Computed values

Calculations on InSnBi in P3m1 with optB86b-vdW (remark: doubtful: it includes the strain energy of another functional's geometry) yield a formation energy of 0.0 eV per atom. Calculations on CoVS3 in P21/m with LAK (remark: doubtful: it includes the strain energy of another functional's geometry) yield a formation energy of -0.8 eV per atom. With DFT (PBEsol), we obtain for Fe2GaGe in Fm-3m a density of 9.048 g/cm³, a mean distance to the nearest neighbour of 2.474 Å, a lattice constant a of 5.713 Å and a mean distance from Fe to its 8 nearest neighbours of 2.474 Å. With r2SCAN meta-GGA, we obtain for PtIrFeCr in Pmm2 (2 + 2 superlattice) (remark: not the ground state) a mean distance from Pt to its 12 nearest neighbours of 2.738 Å. Calculations on Ge2BiAsSe2 in Cm (1 + 1 superlattice) with r2SCAN meta-GGA yield a density of states within about 0.4 eV of the Fermi level of 0.086 states/eV per atom. With DFT (PBEsol), we obtain for InCu3 in Pmmn a density of states within about 0.4 eV of the Fermi level of 0.316 states/eV per atom. Calculations on In3Al3Os2Hf4 in P-6m2 (1 + 1 superlattice) with optB88-vdW (remark: doubtful: it includes the strain energy of another functional's geometry) yield a formation energy of -0.2 eV per atom. Calculations on kagome FeGe with r2SCAN meta-GGA yield a net magnetic moment of 1.1 μB per atom. Experiment gives FeGe (B20, P213) a saturation moment per atom of 0.5 μB (bulk, field-saturated helimagnet). With DFT (PBEsol), we obtain for Lu6Al2CO in P4/mmm (2 + 2 superlattice) a density of states within about 0.4 eV of the Fermi level of 0.430 states/eV per atom. Calculations on CuNiLaNaAs2 in P3m1 (1 + 1 superlattice) with r2SCAN meta-GGA yield a density of states within about 0.4 eV of the Fermi level of 0.527 states/eV per atom, a shear modulus (Hill average) of 32.92 GPa, a Young's modulus (Hill average) of 82.59 GPa, a Poisson's ratio (Hill average) of 0.254, a longitudinal speed of sound in a polycrystal of 4.115 km/s and a transverse speed of sound in a polycrystal of 2.362 km/s. With DFT (PBEsol), we obtain for NiCoMo2 in I4/mmm a density of states within about 0.4 eV of the Fermi level of 0.930 states/eV per atom, a spin polarisation near the Fermi level of 4.12 %, a largest spin moment on one atom of 0.447 μB, a magnetocrystalline anisotropy (positive for an easy axis) of 0.002 meV/atom, a magnetocrystalline anisotropy per volume (positive for an easy axis) of 0.029 MJ/m³ and an orbital moment of the most magnetic element of 0.026 μB. Calculations on Ru2LaAsSi in I4mm with r2SCAN meta-GGA yield a volume of 18 Å³ per atom. With r2SCAN meta-GGA, we obtain for Ba2Ga6SiGe in Aem2 (2 + 2 superlattice) a volume of 22 Å³ per atom. With rMS-RPBEl, we obtain for AgPtRh in P2/c (2 + 2 superlattice) a volume of 15 Å³ per atom. Calculations on CoRhPtW in Ama2 (1 + 1 superlattice) with SevenNet-0 (machine-learned potential) yield a volume of 14 Å³ per atom. Calculations on PtNiCo2Hf4 in P-1 (2 + 2 superlattice) with DFT (PBEsol) yield a volume of 16 Å³ per atom. Calculations on Yb2PdPtSb2 in Pmn21 (2 + 2 superlattice) with SevenNet-l3i5 (machine-learned potential) yield a formation energy of -0.9 eV per atom. With DFT (PBEsol), we obtain for AlCu2 in Pnma a volume of 12 Å³ per atom. With PBEsol+D3(BJ), we obtain for Bi2Zn2CaBaH2 in Pm (2 + 2 superlattice) (remark: doubtful: it includes the strain energy of another functional's geometry) a formation energy of -0.5 eV per atom. With r2SCAN meta-GGA, we obtain for Pb3SnSe2S2 in Pmm2 (1 + 1 superlattice) a density of 7.159 g/cm³, a mean distance to the nearest neighbour of 2.860 Å, a lattice constant a of 4.271 Å, a lattice constant b of 8.540 Å, a lattice constant c of 6.121 Å and a mean distance from S to its 6 nearest neighbours of 3.035 Å. Calculations on Cu2C2N2SeS in Pm (1 + 1 superlattice) with HSE06 hybrid DFT yield a hole mass (harmonic mean over directions) of 0.606 m_e. With HSE06 hybrid DFT, we obtain for AlB2-type VB2 in P6/mmm a volume of 8 Å³ per atom. Experimentally, VB2 (P6/mmm) has a volume of 7.82 Å³/atom (diffraction). With DFT (PBEsol), we obtain for CoRuNb in P63/mmc a reflectance at 589 nm of 65.02 %, a refractive index at 589 nm of 5.303, an extinction coefficient at 589 nm of 4.572, a refractive index at 193 nm of 1.042 and an extinction coefficient at 193 nm of 2.953. With DFT (PBEsol), we obtain for Ga2InAs2Sb in Imm2 a volume of 26 Å³ per atom.